Computed values

According to DFT-PBEsol, Fe3Al [Fm-3m] has a bulk modulus B_0 of 193 GPa. Measurements on it find a bulk modulus of 136 GPa (298 K, isothermal). At the hybrid DFT (HSE06) level, tetragonal CsPb2Br5 shows a bulk modulus B_0 of 12 GPa. Experimentally, it has a bulk modulus of 11.5 GPa (tetragonal layered, high-pressure diffraction). According to r²SCANh, Reuss's bound, as under hydrostatic pressure, Ca(OH)2 [P-3m1] has a bulk modulus B_0 of 32 GPa. Experimentally, it has a bulk modulus of 39.6 GPa (trigonal portlandite (brucite group), single crystal, Brillouin spectroscopy). According to vdW-DF-cx, layered perovskite Sr2RuO4 [I4/mmm] has a bulk modulus B_0 of 150 GPa. At the rVV10 level, hexagonal gallium monosulfide shows a bulk modulus B_0 of 36 GPa. Measurements on it find a bulk modulus of 37 GPa. At the HSE06+D3 level, dolomite (calcium magnesium dicarbonate) shows a bulk modulus B_0 of 101 GPa. Measurements on it find a bulk modulus of 94 GPa (single crystal, single-crystal X-ray compression). According to revPBE+D3, sillenite-type bismuth silicon oxide has a bulk modulus B_0 of 63 GPa. In the lab, it shows a bulk modulus of 63 GPa (powder, synchrotron X-ray diffraction under pressure). At the revPBE, Reuss's bound, as under hydrostatic pressure level, δ-dinickel silicide shows a bulk modulus B_0 of 176 GPa. In experiments on Ni2Si (Pnma), the bulk modulus is 147 GPa (orthorhombic Pbnm, x-ray diffraction). At the r²SCAN, Reuss's bound at 300 K level, rock-salt yttrium monosulphide [Fm-3m] shows a bulk modulus B_0 of 95 GPa. Experimentally, it has a bulk modulus of 93 GPa. According to LDA, Reuss's bound, as under hydrostatic pressure, 2H-tin(IV) sulfide has a bulk modulus B_0 of 28 GPa. When it is measured, the bulk modulus is 27.9 GPa. According to revTPSS, NiSO4·H2O [C2/c] has a bulk modulus B_0 of 62 GPa. When it is measured, the bulk modulus is 60 GPa (monoclinic kieserite type (alpha), high-pressure crystallography). According to r²SCAN+U, Reuss's bound at 300 K, CaFeSi2O6 [C2/c] has a bulk modulus B_0 of 103 GPa. As measured, it has a bulk modulus of 120.4 GPa (Brillouin scattering). According to B3LYP, rock-salt sodium fluoride has a bulk modulus B_0 of 50 GPa. Measurements on NaF (Fm-3m) find a bulk modulus of 49 GPa (cubic, polycrystal, 293 K). According to revPBE, Reuss's bound, as under hydrostatic pressure, BiMn2O5 [Pbam] has a bulk modulus B_0 of 109 GPa. When it is measured, the bulk modulus is 138 GPa (synchrotron powder XRD in diamond anvil cell). According to rev-vdW-DF2, otavite (CdCO3) [R-3c] has a bulk modulus B_0 of 99 GPa. Experiment gives CdCO3 (R-3c) a bulk modulus of 97 GPa (calcite structure, powder, 300 K, high-pressure energy-dispersive XRD). According to hybrid DFT (HSE06), half-Heusler niobium iron antimonide has a bulk modulus B_0 of 192 GPa. According to rVV10, Reuss's bound, as under hydrostatic pressure, rhombohedral elemental antimony [R-3m] has a bulk modulus B_0 of 32 GPa. As measured, it has a bulk modulus of 42 GPa (trigonal). According to PBE+D3, barium manganese tetrafluoride [Cmc2_1] has a bulk modulus B_0 of 54 GPa. At the r²SCANh level, rock-salt europium(II) selenide shows a bulk modulus B_0 of 45 GPa. When it is measured, the bulk modulus is 53 GPa (cubic). According to optB86b-vdW, Reuss's bound, as under hydrostatic pressure, orthorhombic bismuth trisulfide has a bulk modulus B_0 of 36 GPa. In the lab, it shows a bulk modulus of 36.6 GPa (pressure-volume equation of state). At the r²SCAN0, Reuss's bound, as under hydrostatic pressure level, GdFe3(BO3)4 [R32] shows a bulk modulus B_0 of 185 GPa. According to revPBE, hcp scandium [P6_3/mmc] has a bulk modulus B_0 of 52 GPa. When it is measured, the bulk modulus is 56.6 GPa (hexagonal). At the optB86b-vdW, Reuss's bound, as under hydrostatic pressure level, PbFeO(BO3) [Pnma] shows a bulk modulus B_0 of 70 GPa. According to rVV10, Reuss's bound, as under hydrostatic pressure, CuSe3Br [Pmna] has a bulk modulus B_0 of 19 GPa.